Computed values

With LDA, we obtain for GeRhF6 (space group R-3, no. 148) a net magnetic moment of 0.12 μB per atom.

Calculations on Ca2Co3Ag (space group R-3m, no. 166) with PBEsol+DMFT yield a largest lasting moment of a d shell in the paramagnet of 0.813 μB, a largest instantaneous moment of a d shell of 1.539 μB and a mass enhancement of the quasiparticles of 2.882.

With HSE, we obtain for LiAgCrO4 (space group I-4, no. 82) (uniaxially strained by +1.2% along [001]) an onset of strong absorption (10 per μm) of 3.484 eV, a reflectance at 589 nm of 11.40 %, a refractive index at 589 nm of 2.020, an extinction coefficient at 589 nm of 0.000, a refractive index at 193 nm of 1.928 and an extinction coefficient at 193 nm of 0.690.

Calculations on AuAgZn2 (space group Fm-3m) with HSE12 yield a density of states within about 0.2 eV of the Fermi level of 0.199 states/eV per atom, a mean Fermi velocity of 16.99 10⁵ m/s, a shear modulus (Hill average) of 30.84 GPa, a Young's modulus (Hill average) of 84.84 GPa, an elastic constant C11 of 126.1 GPa and an elastic constant C12 of 107.1 GPa.

Calculations on CsCdSbP2 (space group C2/m, no. 12) with r2SCAN+D3(BJ) (remark: doubtful: it includes the strain energy of another functional's geometry) yield a formation energy of -0.24 eV per atom.

With AM05, we obtain for Sc2TiGe (space group Cmcm, no. 63) a density of states within about 0.2 eV of the Fermi level of 1.230 states/eV per atom, a spin polarisation near the Fermi level of -5.42 % and a largest spin moment on one atom of 1.321 μB.

With HSE, we obtain for GaIn3N2Sb2 (space group Pm, no. 6) (uniaxially strained by +1.2% along [001]) a calculated band gap of 0.00 eV.

Calculations on Sc5Co4Ge (space group P4/mmm) (on the lattice of Sc5Co4Sn) with PBEsol+DMFT yield a calculated band gap of 0.00 eV.

Calculations on blue gold (AuIn2) (+3% (110) biaxial strain, out-of-plane dimension fixed) with HSE yield a calculated band gap of 0.00 eV. As measured, unstrained AuIn2 (Fm-3m) has a band gap of 0 eV (a metal, no gap).

Calculations on Li2SrGeSe4 (space group I-42m) with PET-OMat-S (machine-learned potential) yield a bulk modulus of 34 GPa.

Calculations on LaMnO3 (space group Pm-3m) with r²SCAN yield a volume of 11.9 Å³ per atom. In experiments on LaMnO3 (Pnma), the volume is 12.24 Å³/atom (298 K, diffraction).

With PET-MAD-S 1.6 (machine-learned potential), we obtain for In3Al2N2P3 (space group R3m, no. 160) a formation energy of -0.38 eV per atom.

With PET-OMAD-S (machine-learned potential), we obtain for TaGeW2Si2 (space group Amm2) (remark: without LO-TO splitting) a highest zone-center phonon frequency of 404 cm⁻¹.

With r²SCAN, we obtain for MnCd2 (space group P4/mmm) (remark: not the ground state) a formation energy of 0.12 eV per atom.

Calculations on BeZn4Se4Te (space group R3m) with GGA-PBEsol yield a hole mass (harmonic mean over directions) of 0.291 m_e.

With SCAN0, we obtain for HHgOF (space group Pmn2_1, no. 31) a calculated band gap of 2.64 eV.

With HSE, we obtain for Nb2Ti3V4 (space group P-3m1, no. 164) a volume of 15.5 Å³ per atom.

Calculations on α2-trititanium aluminide (+0.5% (11-20) biaxial strain) with r²SCAN yield a volume of 16.7 Å³ per atom. Experimentally, unstrained Ti3Al (P63/mmc) has a volume of 16.72 Å³/atom (300 K, diffraction).

Calculations on SrHSeBr (space group P6_3mc, no. 186) with N12 yield a bulk modulus of 17 GPa.

Calculations on TaTcIrAl (space group P-43m, no. 215) with optB88-vdW (remark: doubtful: it includes the strain energy of another functional's geometry) yield an energy relative to the F-43m order of 25.67 meV/atom.

Calculations on Co4AgCu (space group Amm2, no. 38) with HSE yield a density of states within about 0.2 eV of the Fermi level of 0.367 states/eV per atom, a spin polarisation near the Fermi level of -34.43 % and a largest spin moment on one atom of 2.076 μB.

Calculations on β-beryllium oxide (uniaxially strained by -2% along [100]) with r²SCAN yield a hole mass (harmonic mean over directions) of 1.328 m_e, an energy relative to the unstrained cell of 2.673 meV/atom and a uniaxial stress, positive in tension of -5.601 GPa.

Calculations on La2NiCuGe2 (space group P-6m2, no. 187) (+1% (0001) biaxial strain) with GGA-PBEsol yield a volume of 21.1 Å³ per atom.

Calculations on CBr3F3Si (space group C2/m, no. 12) (lattice parameters set to CCl3F3Si values) with HSE06+D3 yield a calculated smallest direct gap of 5.846 eV and a hole mass (harmonic mean over directions) of 1.576 m_e.

Calculations on Li3PTe2S2 (space group Pc, no. 7) with HSE yield a calculated band gap of 2.16 eV.

Calculations on MgY3Ga2 (space group P4/mmm, no. 123) with HSE yield a density of states within about 0.2 eV of the Fermi level of 0.484 states/eV per atom, a shear modulus (Hill average) of 38.98 GPa, a Young's modulus (Hill average) of 95.80 GPa, an elastic constant C11 of 88.60 GPa, an elastic constant C12 of 44.50 GPa and an elastic constant C13 of 44.33 GPa.

Calculations on HfSnPt2S8 (space group P2/m, no. 10) with r2SCAN+rVV10 yield a bulk modulus of 42 GPa.

Calculations on 1T-MoS2 (space group P-3m1) with r2SCAN+D3(BJ) yield a lattice constant a of 3.215 Å, a lattice constant c of 5.914 Å, a density of 5.022 g/cm³, a mean distance to the nearest neighbour of 2.415 Å, a shortest distance from Mo to its first shell of neighbours of 2.415 Å and a longest distance from Mo to its first shell of neighbours of 2.415 Å. Experiment gives it a = 3.19, c = 5.945 Å (1T, single crystal, single-crystal X-ray diffraction). Experiment gives MoS2 (hexagonal, P63/mmc) a density of 5060 kg/m³ (298 K).

Calculations on Sc2Bi2TeSe (space group P4mm, no. 99) (+1% (100) biaxial strain) with r²SCAN yield a density of states within about 0.2 eV of the Fermi level of 0.131 states/eV per atom, an energy relative to the unstrained cell of 1.522 meV/atom and a mean in-plane stress, positive in tension of 0.962 GPa.

Calculations on V6Ga2C (space group I4/mmm, no. 139) (-1.5% (100) biaxial strain) with GGA-PBEsol (remark: doubtful: the cells may differ in a second way, such as a distortion that only some of them made, so their differences needn't come from the stated change) yield a density of states within about 0.2 eV of the Fermi level of 0.722 states/eV per atom, an energy relative to the unstrained cell of 0.734 meV/atom and a mean in-plane stress, positive in tension of -1.824 GPa.

With PBEsol+DMFT, we obtain for Ir2CoNiSi2 (space group P3m1, no. 156) a largest lasting moment of a d shell in the paramagnet of 0.230 μB, a largest instantaneous moment of a d shell of 1.411 μB and a mass enhancement of the quasiparticles of 1.337.

With r2SCANh, we obtain for HoSCl (space group Pmmn) (at 2 GPa) a largest spin moment on one atom of 3.930 μB.